When trigonal ordered Mg0.5Zn0.5O in P3m1 is calculated with GW (G₀W₀@PBE), the calculated band gap is 3.5 eV. As measured, Mg0.5Zn0.5O (alloy, P63mc) has a band gap of 4.5 eV (film).

We ran DFT (PBE) on Ti2N2O in Cmc21 (+2% uniaxial strain along [100], other dimensions held) and found that its calculated band gap is 2.0 eV.

We ran optB88-vdW on rorisite (CaFCl) in P4/nmm and found that its calculated band gap is 5.6 eV.

When orthorhombic GaAl2As3 in Imm2 is calculated with HSE06 hybrid DFT, the calculated band gap is 2.1 eV.

When cubic SrF2 (biaxially strained by +1% in the (110) plane) is calculated with GW (G₀W₀@PBE), the calculated band gap is 10.1 eV.

When tetragonal WO3 in P4/nmm ((100) biaxial strain, ε∥ = -1.5%, ε⊥ = 0) is calculated with r2SCAN meta-GGA, the calculated band gap is 1.0 eV. Experimentally, WO3 (P21/c) has a band gap of 2.8 eV (n-type).

We ran PBE0 on trigonal AlSc2N3 in P-3m1 and found that its calculated band gap is 2.2 eV.

When 2H-MoSe2 in P63/mmc is calculated with optB88-vdW, the calculated band gap is 0.8 eV. Measurements on it find a band gap of 1.1 eV (n-type).

When hexagonal AuS in P63mc is calculated with PW91, the calculated band gap is 0.0 eV.

When rhombohedral AgAlNCl in R3m is calculated with PBE+D3(BJ), the calculated band gap is 0.0 eV.

When monoclinic BaPdZnAs2 in C2/m (biaxially strained by +2.4% in the (001) plane) is calculated with r2SCAN meta-GGA, the calculated band gap is 0.0 eV.

When a two-dimensional (2D) nanosheet of ordered Sn0.25Ge0.75Se (isotropic in-plane strain of +0.8%) is calculated with HSE06@PBE, the calculated band gap is 1.7 eV.

When tetragonal ordered W0.75Mo0.25O3 in I4mm (under 4 GPa pressure) is calculated with HSE06@PBE, the calculated band gap is 2.0 eV.

We ran DFT (PBE) on rhombohedral NaLiZrMoO6 in R3 (cell parameters taken from NaLiTiMoO6) and found that its calculated band gap is 2.5 eV.

When Ge3Si13 in Pm (-0.75% biaxial strain in the (001) plane) is calculated with DFT (PBE) (remark: doubtful: the k-points may have missed a band edge, or a crossing of bands), the calculated band gap is 0.6 eV.

We ran optB88-vdW on trigonal MoSn4S10 in P-3m1 (under 6 GPa pressure) and found that its calculated band gap is 0.0 eV.

When V2HfMoS8 in Cmmm is calculated with DFT (PBE), the calculated band gap is 0.0 eV.

We ran DFT (PBEsol) on orthorhombic BiGaTe2H2 in Pmm2 and found that its calculated band gap is 0.0 eV.

We ran GW (G₀W₀@PBEsol) on Ga4SeS3 in P3m1 (+1.6% biaxial strain in the (0001) plane) and found that its calculated band gap is 1.9 eV.

When trigonal TiSn2S4Se2 in P-3m1 ((0001) biaxial strain, ε∥ = +1.6%, ε⊥ = 0) is calculated with DFT-LDA, the calculated band gap is 0.2 eV.

When ZnSiO3 in Ibam is calculated with r2SCAN meta-GGA, the calculated band gap is 4.0 eV.

We ran PBE+D3(BJ) on orthorhombic RbNaLi2O2 in Pmn21 (under uniaxial strain of +2.4% in the [001] direction) and found that its calculated band gap is 1.6 eV.

When tetragonal ordered Sn0.5Ge0.5C7 in P-4m2 (under 4 GPa pressure) is calculated with PBE0@PBE, the calculated band gap is 3.4 eV.

When Zn3S2Se in P3m1 is calculated with GLLB-SC, the calculated band gap is 2.7 eV.